compound & space group & case & functional & remark & result & measured \\
\hline
bcc chromium & - & +1% (001) biaxial strain & OFR2 & - & volume 11 Å³/atom & unstrained Cr (Im-3m): volume 11.99 Å³/atom (diffraction) \\
AsCa$_3$Cd$_2$P$_3$ & Cm & - & WC & doubtful: it includes the strain energy of another functional's geometry & formation energy -0.8 eV/atom & - \\
C$_2$H$_3$N (acetonitrile) & P2$_1$/c & at 1.5 gigapascals & r2SCAN+D3(BJ)-ATM & - & volume 9 Å³/atom & C2H3N (P21/c) at ambient pressure: volume 11.06 Å³/atom (201 K, diffraction) \\
NdSBr & P4/nmm & - & revM06 & doubtful & calculated band gap 3.0 eV & - \\
Ga2STe2 & Imm2 & +1.5% biaxial strain in the (100) plane, other dimensions held & hybrid DFT (HSE06) & doubtful: two programs disagree under PBEsol & shortest distance from Ga to its first shell of neighbours 2.233 Å; longest distance from Ga to its first shell of neighbours 2.233 Å & - \\
γ-TeO2 & P212121 & +4.5% shear strain between [010] and [100] & optB88-vdW & - & hole mass (harmonic mean over directions) 3.919 m_e & - \\
CGd$_2$N$_2$O$_2$ & P-3m1 & +0.8% (0001) biaxial strain & DFT-PBEsol & - & strain normal to the (0001) plane -0.617 % & - \\
Si$_2$H$_7$NS & Cc & - & rVV10 & doubtful & hole mass (harmonic mean over directions) 1.856 m_e & - \\
MgIrZn2O6 & R3 & at 10 GPa & DFT (LDA) & - & density of states within about 0.2 eV of the Fermi level 0.588 states/eV per atom & - \\
AgO$_3$Se & P2$_1$/m & - & SevenNet-0 (machine-learned potential) & - & volume 13 Å³/atom & - \\
GaPW & C2 & +4.5% (001) biaxial strain & LDA (VWN) & - & density of states within about 0.2 eV of the Fermi level 0.337 states/eV per atom & - \\
Si2GeC3 & Cm & Cm order with 50% unlike pairs & CAM-B3LYP & doubtful: the k-mesh, or the interpolation on it, may be too coarse & calculated band gap 8.2 eV & - \\
Sc4In3Te & Cmmm & - & DFT-PBEsol & - & volume 24 Å³/atom & - \\
Cs$_6$F$_2$O$_8$STe & F-43m & +3% (111) biaxial strain & DD-r2SCANH & - & calculated band gap 6.7 eV & - \\
LiH3O2 & C2/m & +1.5% biaxial strain in the (001) plane & r2SCANh & - & calculated smallest direct gap 6.639 eV & - \\
BaLiSSe$_2$Y & Cmcm & - & SevenNet-l3i5+D3(BJ) (machine-learned potential) & - & bulk modulus 48 GPa & - \\
NbS$_2$ (niobium disulfide) & P6$_3$mc & - & DFT (LDA) & doubtful: it includes the strain energy of another functional's geometry & formation energy -1.2 eV/atom & NbS2 (phase not stated): formation enthalpy -356 kJ/mol (298.15 K) \\
Al$_4$N$_3$P & R3m & - & MS0 & - & reflectance at 589 nm 14.89 %; refractive index at 589 nm 2.235; extinction coefficient at 589 nm 0.201; refractive index at 193 nm 2.747; extinction coefficient at 193 nm 1.558 & - \\
PtPd2Al & Fmmm & +1% uniaxial strain along [100] & EAM (force field) & doubtful & energy relative to the unstrained cell 0.444 meV/atom; uniaxial stress, positive in tension 1.003 GPa & - \\
Cu$_2$FeNi & I-4m2 & in the FePtCu$_2$ lattice & TASK & - & net magnetic moment 1.0 μB/atom & - \\
LiHfPtGa & F-43m & - & TASK & - & onset of strong absorption (10 per μm) 2.576 eV; reflectance at 589 nm 39.64 %; refractive index at 589 nm 4.399; extinction coefficient at 589 nm 0.000; refractive index at 193 nm 2.559; extinction coefficient at 193 nm 2.514 & - \\
SiO$_2$ (silica) & Cc & strained +3% in shear between [010] and [001] & DD-RSH-CAM & - & calculated band gap 10.9 eV & unstrained SiO2 (amorphous, fused silica): band gap 9.0 eV (298 K) \\
Sr2IrO4 & I4/mmm & - & DFT (LDA) & - & density of states within about 0.2 eV of the Fermi level 0.498 states/eV per atom; largest spin moment on one atom 0.000 μB & Sr2IrO4 (tetragonal layered perovskite, I41/acd): ordered moment 0.208 μB (single crystal, for Ir, 4 K, single-crystal neutron diffraction) \\
AgC6F5 & Cmcm & - & HSE06+D3 & - & calculated smallest direct gap 4.666 eV; hole mass (harmonic mean over directions) 1.019 m_e & - \\
C$_6$H$_6$I$_2$N$_2$O & P-1 & - & HSE06+D3 & - & calculated band gap 3.1 eV & - \\
RbScI4O12 & C2 & - & hybrid DFT (HSE06) & - & density 4.290 g/cm³; mean distance to the nearest neighbour 1.866 Å; lattice constant a 13.22 Å; lattice constant b 5.601 Å; lattice constant c 9.249 Å; β of the conventional cell 110.2 ° & - \\
USi2 & I41/amd & - & PBEsol+SOC & - & density of states within about 0.2 eV of the Fermi level 1.994 states/eV per atom & - \\
C12H12N2Te2 & P-1 & at 2 GPa & r2SCAN+D3(BJ) & - & lattice constant a 6.461 Å; lattice constant b 7.133 Å; lattice constant c 7.395 Å; density 2.605 g/cm³; mean distance to the nearest neighbour 1.215 Å; shortest distance from N to its first shell of neighbours 1.333 Å & - \\
Br$_3$C$_2$N & Cmc2$_1$ & at 3 gigapascals & HSE06+D3 & - & calculated smallest direct gap 3.892 eV; hole mass (harmonic mean over directions) 1.209 m_e & - \\
ordered Hf$_{0.2}$Ti$_{0.8}$N & Immm & -0.5% uniaxial deformation along [010] & DFT (r2SCAN) & - & volume 10 Å³/atom & - \\
CsCl-type cobalt monosilicide & - & +0.8% uniaxial deformation along [001] & N12 & - & net magnetic moment 0.2 μB/atom & - \\
Pt$_8$Rh & I4/mmm & - & r2SCAN+SOC & - & volume 15 Å³/atom & - \\